DFT results

| Compound | Space group | Case | Functional | Result | lab value |
|---|---|---|---|---|---|
| cubic Ru2ZrSc | #225 | - | r2SCAN | unit-cell parameter a 6.454 Å | - |
| MnP-type tungsten phosphide | - | - | r2SCAN | unit-cell parameter a 5.733 Å; b-axis length 3.266 Å; lattice parameter c 6.210 Å | a = 5.722, b = 3.243, c = 6.211 Å (MnP-type orthorhombic, 300 K, Pnma setting, powder X-ray diffraction, on the paper's own axes) |
| PbZnSeTe | P3m1 | - | HSE06+D3 | unit-cell parameter a 4.200 Å; lattice parameter c 16.83 Å; density 6.189 g/cm3; mean nearest-neighbour distance 2.680 Å; mean interlayer d-spacing 8.414 Å | - |
| ScCuGe | P-62m | In substituting for Ge (next to 6 Cu and 3 Sc), 11.1% In | r2SCAN | unit-cell parameter a 6.522 Å; lattice parameter c 4.002 Å; average distance from the dopant site to its 9 nearest neighbors 2.712 Å; change in average atomic volume 1.754 % | - |